Simulation summary

optPBE-vdW predicts that tetragonal HfTa2W3C6 (P4/mmm) has a volume of 11.1 Å3/atom.
SOGGA gives trigonal Zn2SiO4 (P-3m1) a volume of 10.6 Å3/atom. In the lab, Zn2SiO4 (R-3) shows a volume of 12.46 Å³/atom (diffraction).
HISS predicts that tetragonal ZrTiNi2Ge4 (P4mm) (at 10 gigapascals) has a volume of 14.1 Å3/atom.
HSE06 predicts that tetragonal Pt4Ag6LiAu (I4/mmm) has a volume of 16.3 Å3/atom.
SG4 gives rhombohedral SrCa3Rh6Zn2 (R3m) a volume of 17.7 Å3/atom.
LDA gives monoclinic Mg3Ge2CN6 (C2/m) a volume of 11.7 Å3/atom.
vdW-DF-cx predicts that rhombohedral Ga5N3As2 (R3m) has a volume of 16.0 Å3/atom.
r2SCAN+D3(BJ) predicts that orthorhombic BrF5 (Cmc2_1) (at 3 gigapascals) has a volume of 12.9 Å3/atom.